Computed values

BiEu3N (Pm-3m)
functional: PBE
volume: 25.9 Å³/atom

Pb4SbS5 (R-3m)
functional: r²SCAN+rVV10
volume: 25.6 Å³/atom

TmAuIn (P-62m)
functional: PBE
volume: 22.6 Å³/atom

CuMnO5P (C2/c)
functional: r²SCAN
volume: 11.0 Å³/atom

PtCo2Mn5As2 (P42/mmc)
functional: r²SCAN
volume: 14.2 Å³/atom

La2SnSe4 (I-42d)
functional: r²SCAN
volume: 27.1 Å³/atom

PtPoO4 (Pnna)
functional: r²SCAN+rVV10
volume: 12.3 Å³/atom

Cr6Cu3Na4Se12 (P1)
functional: r²SCAN+rVV10
volume: 19.4 Å³/atom

Ba4LiSbSe3 (P63/mmc)
functional: r²SCAN
volume: 35.2 Å³/atom

SnCo4Fe5 (R-3m)
functional: r²SCAN
volume: 12.4 Å³/atom

WCd2MgO6 (R3)
functional: HSEsol
volume: 11.8 Å³/atom

Tl4Sm3Li9 (C2)
functional: PBEsol
volume: 20.8 Å³/atom

BePdLi (P4/nmm)
functional: r²SCAN
volume: 13.3 Å³/atom

NaK3O2 (Ibam)
functional: PBE
volume: 20.2 Å³/atom

Lu4Ba3O9 (R3)
functional: PBE
volume: 16.5 Å³/atom
experiment: volume 16.24 Å³/atom (diffraction)

cesium auride oxide (P63/mmc)
functional: r²SCAN+rVV10
volume: 35.6 Å³/atom
experiment: volume 37.49 Å³/atom (diffraction)

CsAgCuF6 (C2/c)
functional: r²SCAN
volume: 16.4 Å³/atom

Zr2TiAl3Si4 (Cmmm)
functional: PBE
volume: 16.3 Å³/atom

MgAc2Sb4 (P-4m2)
functional: r²SCAN+rVV10
volume: 32.8 Å³/atom

Co6Fe3Si3O16 (C2)
functional: r²SCAN
volume: 9.8 Å³/atom

ZrHfSr2O6 (I4/m)
functional: PBE
volume: 14.1 Å³/atom

YBa2F7 (P21)
functional: r²SCAN
volume: 17.3 Å³/atom

Be2MgH6 (P1)
functional: r²SCAN
volume: 8.7 Å³/atom

Au2PdMn2 (I4/mmm)
functional: r²SCAN
volume: 16.1 Å³/atom